Computed values

* InGaSe2 (space group Pmm2), sheet, 1 layer: r2SCAN IP 6.04 eV
* Pt3AuZn2 (space group P4/mmm, no. 123): PBEsol single-crystal elastic constant C33 229.4 GPa, single-crystal elastic constant C44 79.75 GPa, Poisson's ratio (Hill) 0.377, longitudinal sound speed in the polycrystalline material 4.066 km/s, isotropic aggregate VS 1.809 km/s, elastic-constant Debye temperature TD 248.5 K
* Ir13AuRh2 (space group C2), far pair: r2SCAN+SOC density of states within about 0.4 eV of the Fermi energy 0.961 states/eV per atom
* Pb3S2Se (space group P21/m, no. 11), (010) surface plane, 6.3 Å thick: HSE06 IP 4.86 eV
* strontium nitride hydride (space group R-3m, no. 166): r2SCAN volume per atom 19.8 Å3/atom
* Ca5Ag2Al (space group Fmmm, no. 69), Ge(Al) center, substituted fraction x = 1/4: HSE06 ΔE_sub -0.87 eV
* NbRu2Al (space group Fm-3m), Sb substituting for Ru, 25% Sb: r2SCAN mean distance between the dopant and its 8 nearest neighbours 2.991 Å, volume change per atom 13.14 %
* MgCrPd6 (space group P4/mmm, no. 123), H(i)⁰ center, 32-atom simulation cell: r2SCAN density of states within about 0.4 eV of the Fermi energy 0.870 states/eV per atom, net spin magnetization integrated over the cell 0.001 μB, max. atomic spin moment ms 3.474 μB
* titanium trisulfide, S(Ti)⁰ center in a sheet, 32-atom simulation cell: WC (remark: doubtful) IP 5.08 eV
* FrCu3S2 (space group P-3m1, no. 164), Va(Fr)⁰ center, 36-atom cell, μi = μi(pure element): r2SCAN energy of formation 3.29 eV
* Zr2Co2Al (space group P4/mbm, no. 127): PET-OMat-S (machine-learned potential) (remark: without LO-TO splitting) ω_max(Γ) 264 1/cm
* In2Ga3P4Sb (space group P1, no. 1), Va(In)⁰ center (site 1 of 2), 30-atom simulation cell: BEEF-vdW calculated occupied-unoccupied gap 0.000 eV
* PbSeO4 (space group P21/c), neutral Pb vacancy, 24-atom cell: HSE06 calculated maximum gap around the Fermi energy 2.686 eV, calculated occupied-unoccupied gap 1.538 eV [experimental value: undoped PbSeO4 (P21/c): band gap 4.3 eV (powder, diffuse reflectance)]
* indium dibromide (space group Pnna, no. 52), (001) surface plane, 5.2 Å thick: PBEsol surface energy 0.04 J/m^2
* Sc4CSn2 (space group I4/mmm, no. 139), (001) surface plane, 14.8 Å thick: r2SCAN IP 3.70 eV
* Mo4AlS8 (space group F-43m, no. 216), W(Mo) center, substituted fraction x = 1/8: LDA density of states within about 0.4 eV of the Fermi energy 0.522 states/eV per atom, net spin magnetization integrated over the cell 0.001 μB, max. atomic spin moment ms 0.001 μB
* Sr2Au2Ge3 (space group Cmcm, no. 63): PBEsol density of states within about 0.4 eV of the Fermi energy 0.340 states/eV per atom
* NiFe (space group P4/nmm), (100) surface, 4.9 Å film: PBEsol (remark: doubtful) spin polarization near EF -68.04 %
* Cs2CaCl2I2 (space group I4/mmm), (100) surface, 13.5 Å film: r2SCAN+D4 IP 5.53 eV
* MoNi2Si3 (space group Pmc21, no. 26), Fe(Mo) center, substituted fraction x = 1/4: vdW-DF2 ΔE_sub 0.64 eV
* MgCd3Cu6Si2 (space group P3m1): PBEsol E_form -0.11 eV per atom
* Ga3AlP2As2 (space group Cmm2, no. 35), Al(As)⁰ center, 32-atom simulation cell: HISS calculated maximum gap around the Fermi energy 0.272 eV, calculated occupied-unoccupied gap 0.134 eV, max. atomic spin moment ms 0.297 μB
* WVS2Se2 (space group P3m1), neutral Se vacancy (site 2 of 4), 36-atom cell: r2SCAN+D3(BJ) density of states within about 0.4 eV of the Fermi energy 0.194 states/eV per atom, spin polarization near EF -32.64 %, net spin magnetization integrated over the cell 5.89 μB, max. atomic spin moment ms 1.004 μB
* B2 TiRu, (110) surface plane, 12.9 Å thick: PET-OMAD-S (machine-learned potential) surface energy 2.61 J/m^2